Computed values

formula, symmetry, functional, mean atomic volume [Å³ per atom], experimental value
Cu7 Lu2, "C2/m, #12", DFT-r2SCAN, 14.5, -
P1 Pd8, "Pnma, #62", DFT-r2SCAN, 15.1, -
La1 Pt1, "Fm-3m, #225", DFT-PBE, 27.3, -
La2Sn2O7 (lanthanum stannate), "Fd-3m, #227", DFT-r2SCAN, 14.0, -
Ca3 Pd13 Sb2, "Cmmm, #65", DFT-r2SCAN, 18.6, -
CsSrPd3Sb3, C2/m, r2SCAN+rVV10, 26.6, -
Cl1 Eu2 O4 Pa1, "P4/mmm, #123", DFT-HSE06, 17.1, -
lanarkite-type Pb2O(SeO4), -, DFT-r2SCAN, 16.6, -
Ni7 Sb2, "C2/m, #12", DFT-r2SCAN, 12.3, -
Ga1 Lu1 Ni2, "Fm-3m, #225", DFT-r2SCAN, 14.5, -
NbIO6, R-3, r2SCAN+D4, 12.2, -
ThNi2Ge2, I4/mmm, DFT-r2SCAN, 16.8, -
half-Heusler VNiSb, -, DFT-r2SCAN, 16.8, -
NaMgH3 (sodium magnesium hydride), "Pnma, #62", DFT-r2SCAN, 10.9, volume 11.38 Å³/atom (diffraction)
Ca3 O4 Sr1, "Cmmm, #65", DFT-r2SCAN, 14.6, -
Nd1 Sc1 Te3, "Cmcm, #63", DFT-r2SCAN, 30.8, -
Na2HfCl6 (sodium hexachlorohafnate), "P21/c, #14", r2SCAN+rVV10, 24.2, -
PbTi2SnO6, R-3, r2SCAN+rVV10, 15.4, -
Au2 K2 Te4 Zr1, "C2/m, #12", r2SCAN+rVV10, 29.3, -
Na2SO3 (sodium sulfite), "P-3, #147", DFT-r2SCAN, 13.0, volume 13.10 Å³/atom (diffraction)
AcCoSb2, P4/nmm, DFT-r2SCAN, 26.5, -
Al1 Ca1 Si1, "P63/mmc, #194", DFT-r2SCAN, 22.1, -
Cu1 F3 Tl1, "I4/mcm, #140", DFT-r2SCAN, 14.4, -
Li2CuO2, Immm, DFT-r2SCAN, 9.8, volume 9.85 Å³/atom (diffraction)